Crystal & Space group & Case & Theory & Remark & Result & observed \\
\hline
TiSn2Se6 & - & two-dimensional crystal, -1.5% uniaxial strain along a shortest lattice vector & LAK & doubtful: the result may owe much to the strain of another method's geometry & electron affinity 5.7 eV & - \\
PbPdS2 & Imma & - & DFT (r2SCAN) & - & formation energy -0.5 eV/atom & - \\
cubic Cr3Si & Pm-3n & -2% biaxial strain in the (110) plane & SCAN & - & density of states within about 0.2 eV of the Fermi level 0.624 states/eV per atom & - \\
triclinic CsRbLu2Se4 & P1 & - & DFT (LDA) & doubtful: it includes the strain energy of another functional's geometry & formation energy -1.7 eV/atom & - \\
hcp Cu & - & +1.6% biaxial strain in the (0001) plane & GFN1-xTB (tight binding) & - & volume 14 Å³/atom & unstrained Cu (Fm-3m): volume 11.81 Å³/atom (diffraction) \\
hexagonal GaAs & P63/mmc & - & DFT-PBE & - & bulk modulus 71 GPa & GaAs (zincblende, F-43m): bulk modulus 75.3 GPa \\
monoclinic Sc3InAl2N6 & Cm & -0.75% biaxial strain in the (001) plane & r²SCAN+D3(BJ) & - & theoretical band gap 1.6 eV & - \\
cubic Ge2C & Fd-3m & - & PET-OMAD-S (machine-learned potential) & - & shear modulus (Hill average) 57.35 GPa; Young's modulus (Hill average) 128.8 GPa; elastic constant C11 122.1 GPa; elastic constant C12 24.29 GPa; elastic constant C44 63.79 GPa & - \\
Y3SiN4Br & P-43m & +4.5% shear strain between [110] and [001] & DFT-PBE & - & energy relative to the unstrained cell 5.177 meV/atom; shear stress 2.269 GPa & - \\
tetragonal CdSnO2 & P4/nmm & at 4.5 GPa & DFT (r2SCAN) & - & density of states within about 0.2 eV of the Fermi level 0.168 states/eV per atom & - \\
tetragonal CsSc2P2 & I4/mmm & - & MACE-MPA-0 (machine-learned potential) & doubtful: it relaxed to a cell whose proportions differ from the given one's by over 8% & bulk modulus 29 GPa & - \\
2H-SiC & P63mc & +1.5% biaxial strain in the (0001) plane & DFT-PBEsol & without LO-TO splitting & highest zone-center phonon frequency 815 cm-1 & unstrained SiC (3-layer polytype, F-43m): highest zone-centre phonon 795 cm⁻¹ (Raman) \\
rhombohedral NaHNb2O6 & R3 & - & DFT-PBEsol & - & mean electron effective mass 1.04 m_e & - \\
orthorhombic BaCaSn2O6 & Pmm2 & - & DFT-PBEsol & - & formation energy -2.3 eV/atom & - \\
rhombohedral CdZnSeTe & R3m & - & DFT-PBE & - & lattice constant a 4.359 Å; lattice constant c 21.68 Å; density 5.367 g/cm³; mean distance to the nearest neighbour 2.638 Å & - \\
orthorhombic HfO2 & Pca21 & - & SCAN & doubtful: it includes the strain energy of another functional's geometry & energy relative to the P21/c structure 21.82 meV/atom & - \\
monoclinic InGaAl2O6 & Pm & - & PBE+D3(BJ) & - & mean electron effective mass 0.40 m_e & - \\
cubic ScNaSn & F-43m & - & DFT-PBE & - & lowest optical phonon at the zone centre (negative if imaginary) 103.8 cm⁻¹ & - \\
orthorhombic LiSiNO & Pca21 & - & PBE+D3 & - & mean electron effective mass 0.50 m_e & - \\
rhombohedral Sr2Hg4TlIn & R-3m & -2.4% uniaxial strain along [0001] & DFT-PBEsol & - & volume 26 Å³/atom & - \\
orthorhombic Mg3FeSi2O8 & Pmc21 & +1.5% uniaxial strain along [010] & SevenNet-0 (machine-learned potential) & - & volume 11 Å³/atom & - \\
hexagonal TiPdGe & P-62m & - & DFT (LDA) & - & density of states within about 0.2 eV of the Fermi level 0.506 states/eV per atom & - \\
monoclinic HfTi2NiSi4 & Pm & - & PET-OMat-S (machine-learned potential) & - & shear modulus (Hill average) 60.29 GPa; Young's modulus (Hill average) 158.8 GPa; Poisson's ratio (Hill average) 0.317; longitudinal speed of sound in a polycrystal 6.004 km/s; transverse speed of sound in a polycrystal 3.108 km/s; elastic Debye temperature 421.8 K & - \\
CSi2 & P-3m1 & +1.5% uniaxial strain along [11-20] & DFT-PBEsol & - & volume 13 Å³/atom & - \\
orthorhombic EuH2 & Pnma & +1.5% biaxial strain in the (001) plane, other dimensions held & SevenNet-l3i5+D3(BJ) (machine-learned potential) & - & energy relative to the unstrained cell 2.122 meV/atom; mean in-plane stress, positive in tension 1.695 GPa & - \\
rock-salt ZnO & Fm-3m & - & DFT (LDA) & - & theoretical band gap 1.4 eV & ZnO (phase not stated): band gap 3.37 eV (direct, bulk, approximate) \\
CeMg2Si2-type BaPd2As2 & - & - & DFT-PBEsol & - & density of states within about 0.2 eV of the Fermi level 0.428 states/eV per atom; Drude plasma energy (mean over directions) 4.087 eV; Drude plasma energy (in the basal plane) 4.452 eV; Drude plasma energy (along c) 3.235 eV; resistivity times mean free path, ρλ (mean over directions) 21.13 10⁻¹⁶ Ω m²; resistivity times mean free path, ρλ (in the basal plane) 17.63 10⁻¹⁶ Ω m² & - \\
rhombohedral Pb4GeSeTe4 & R3m & - & rSCAN & doubtful: it includes the strain energy of another functional's geometry & formation energy -0.4 eV/atom & - \\
Ag6CTe & P-6m2 & - & TPSS & - & density of states within about 0.2 eV of the Fermi level 0.269 states/eV per atom & - \\
ScGaN2 & P3m1 & on the lattice of ScInN2 & hybrid DFT (HSE06) & - & theoretical smallest direct gap 2.262 eV & - \\
cubic TaFe3 & Fm-3m & - & DFT-PBE & without LO-TO splitting & highest zone-center phonon frequency 241 cm-1 & - \\
cubic ordered Al0.75Ga0.25P & P-43m & - & TPSS & - & theoretical band gap 1.7 eV & - \\